Task: estimate the DFT (PBEsol) result for BaSrRhGe (space group R3m) (remark: without LO-TO splitting).
Answer: highest zone-center phonon frequency 218 cm-1

Task: estimate the SevenNet-0 (machine-learned potential) result for Ta2O5 (space group Cmmm) (+2.4% biaxial strain in the (100) plane).
Answer: energy relative to the unstrained cell 22.34 meV/atom and mean in-plane stress, positive in tension 10.10 GPa

Task: estimate the SevenNet-0 (machine-learned potential) result for Sn₂Si₃Ge₃ (space group Pm, No. 6) (+2% uniaxial strain parallel to [001]).
Answer: energy relative to the unstrained cell 1.552 meV/atom and uniaxial stress, positive in tension 1.029 GPa

Task: estimate the MACE-MPA-0 (machine-learned potential) result for Cs₃TeO₄H (space group P4̄3m, No. 215).
Answer: longitudinal speed of sound in a polycrystal 2.689 km/s, transverse speed of sound in a polycrystal 1.456 km/s and elastic Debye temperature 161.2 K

Q: What does DFT (PBEsol) give for LiCdBiF₆ (space group P3, No. 143)?
A: The mean electron effective mass is 1.07 m_e.

Q: What does r2SCAN meta-GGA give for Sc₄IrAg₃ (space group P4/mmm, No. 123)?
A: The density of states within about 0.2 eV of the Fermi level is 0.728 states/eV per atom.

Q: What does DFT-LDA give for Bi2Te3 (space group Pnma)?
A: The volume is 33.5 Å³/atom.
Experimentally, Bi2Te3 (R-3m) has a volume of 33.95 Å³/atom (diffraction).

Task: estimate the PET-OMat-S (machine-learned potential) result for AgInC₄N₄ (space group P4̄3m, No. 215).
Answer: lowest optical phonon at the zone centre (negative if imaginary) 44.40 cm⁻¹

Task: estimate the PET-OMAD-S (machine-learned potential) result for Ti₃Mo (space group Cmcm, No. 63).
Answer: shear modulus (Hill average) 24.68 GPa, Young's modulus (Hill average) 69.41 GPa, Poisson's ratio (Hill average) 0.406, longitudinal speed of sound in a polycrystal 4.999 km/s, transverse speed of sound in a polycrystal 1.986 km/s and elastic Debye temperature 266.5 K
Experiment gives Ti0.75Mo0.25 (alloy, bcc (β), Im-3m) a Debye temperature of 320 K (calorimetric, low-temperature specific heat).

Q: What does HSE06 hybrid DFT give for SrGa₂P₂ (space group P6₃/mmc, No. 194)?
A: The calculated smallest direct gap is 1.156 eV.

Task: estimate the r2SCAN+rVV10 result for Ti₂SnAsTe₂ (space group P4̄m2, No. 115).
Answer: calculated band gap 0.00 eV

Task: estimate the r2SCAN meta-GGA result for CdHg₂ZnTe₄ (space group P4̄m2, No. 115) ((110) plane strained biaxially by -2%).
Answer: energy relative to the unstrained cell 3.923 meV/atom and mean in-plane stress, positive in tension -0.953 GPa

Task: estimate the r2SCAN+rVV10 result for Mo2GaC MAX phase (space group P63/mmc) (+1% biaxial strain in the (0001) plane).
Answer: density of states within about 0.2 eV of the Fermi level 0.539 states/eV per atom, energy relative to the unstrained cell 1.665 meV/atom and mean in-plane stress, positive in tension 2.003 GPa

Q: What does r2SCAN meta-GGA give for Cu₂CdTiS₂Se₂ (space group Fmm2, No. 42)?
A: The mean electron effective mass is 0.86 m_e.

Task: estimate the DFT-LDA result for AgGa₃As₂Te₂ (space group P4̄m2, No. 115) (remark: without LO-TO splitting).
Answer: highest zone-center phonon frequency 257 cm-1

Q: What does HSE06+D3 give for Sr2CdI6 (space group P-31m) (at 3 GPa) (remark: without LO-TO splitting)?
A: The highest zone-center phonon frequency is 158 cm-1.